Simulation summary

* MgB2O4 (magnesium metaborate) (Ama2): DFT (r2SCAN) magnetic moment 0.00 μB/atom
* TiCrO3 (C2): r2SCAN+U E_f -2.74 eV atom⁻¹
* CuCo4La (P-6m2): DFT-PBE max. atomic moment 1.46 Bohr magnetons, spontaneous magnetization 0.68 T, absolute spin polarisation at the Fermi level 69 %, energy gain of the FM state over the most stable alternative spin configuration 55 meV per magnetic atom
* Tl4SnS4 (P21): DFT (r2SCAN) E_f -0.49 eV atom⁻¹
* Ni2Mn4Sr3P6 (I4/mmm): DFT (r2SCAN) density 4.64 g/cc, E_coh 4.14 eV atom⁻¹, density of states at the Fermi level 0.25 per eV per atom
* Ta2ReB6 (P-6m2): DFT-PBE bulk modulus B0 298 GPa
* Ni13O14 (R-3): r2SCAN+U atomic volume 9.3 A^3/atom
* MoCrCs2S4 (C2): DFT (r2SCAN) calculated energy band gap 0.36 eV
* tetragonal KBiTi2O6 (P4mm): DFT (r2SCAN) magnetic moment 0.00 μB/atom
* C14 Ru2Gd: DFT (r2SCAN) max. atomic moment 7.18 Bohr magnetons, spontaneous magnetization 1.36 T, absolute spin polarisation at the Fermi level 7 %; vs lab value: saturation moment per atom 2.1 μB (MgZn2 type, 0 K)
* MnMgO3 (Pnma): DFT-PBE E_f -2.08 eV atom⁻¹
* Pd2BaGe2 (I4/mmm): DFT (r2SCAN) density 7.38 g/cc, ΔE vs. competing phases 29 meV/atom, E_coh 4.29 eV atom⁻¹, density of states at the Fermi level 0.55 per eV per atom
* Ir4GdB4 (P42/n): DFT (r2SCAN) atomic volume 12.8 A^3/atom
* BaZnSe2O6 (P21/m): DFT-PBE density 4.03 g/cc, ΔE vs. competing phases 56 meV/atom, E_coh 4.14 eV atom⁻¹
* FeLu2Na2O5 (P1): r2SCAN+U ΔE vs. competing phases 34 meV/atom
* Cs2KYbF6 (Fm-3m): DFT (r2SCAN) atomic volume 20.6 A^3/atom
* Cs2Hg3Te4 (P42/mcm): DFT (r2SCAN) E_f -0.60 eV atom⁻¹
* Sb6O13 (Cm): DFT (r2SCAN) density 5.56 g/cc, ΔE vs. competing phases 31 meV/atom, E_coh 4.18 eV atom⁻¹
* Ta2H (ditantalum hydride) (P42/mmc): DFT (r2SCAN) density 15.30 g/cc, ΔE vs. competing phases 165 meV/atom, E_coh 6.11 eV atom⁻¹, density of states at the Fermi level 0.77 per eV per atom
* ReO3 (Pmmm): DFT-PBEsol calculated energy band gap 0.00 eV; vs lab value: ReO3 (phase not stated): band gap 0 eV (metallic, no gap)
* SrCu4As2 (R-3m): DFT (LDA) atomic volume 15.8 A^3/atom; vs lab value: volume 17.08 Å³/atom (diffraction)
* Dy2SiTe (Pm): DFT (r2SCAN) Dy d-state contribution to the DOS at the Fermi level 0.20 per eV per Dy atom
* Ag2CsF5 (Cmmm): DFT (r2SCAN) max. atomic moment 0.39 Bohr magnetons, spontaneous magnetization 0.00 T, energy gain of the FM state over the most stable alternative spin configuration -50 meV per magnetic atom
* CoNa2O3 (Cc): DFT (r2SCAN) density 3.03 g/cc, ΔE vs. competing phases 57 meV/atom, E_coh 3.98 eV atom⁻¹
* TaAgS3 (C2/m): DFT (r2SCAN) atomic volume 19.9 A^3/atom; vs lab value: TaAgS3 (Cmc21): volume 18.39 Å³/atom (diffraction)
* CdSe2O5 (C2/c): r2SCAN+rVV10 magnetic moment 0.00 μB/atom
* LiGaTc2O6 (R3): r2SCAN+rVV10 atomic volume 10.2 A^3/atom
* Cu2Li4Se3 (I4/mmm): DD-r2SCANH with spin-orbit coupling calculated energy band gap 2.92 eV
* Y3Th2P4 (P-3m1): r2SCAN+rVV10 atomic volume 24.9 A^3/atom
* HfWC2 (P63/mmc), no spin: DFT (r2SCAN) E_f -0.61 eV atom⁻¹
* Ce2Pd6Cu11 (R-3m): DFT-PBE atomic volume 15.2 A^3/atom
* Al4Cr2Sc (I4/mmm), spin polarisation off: DFT (r2SCAN) E_f -0.21 eV atom⁻¹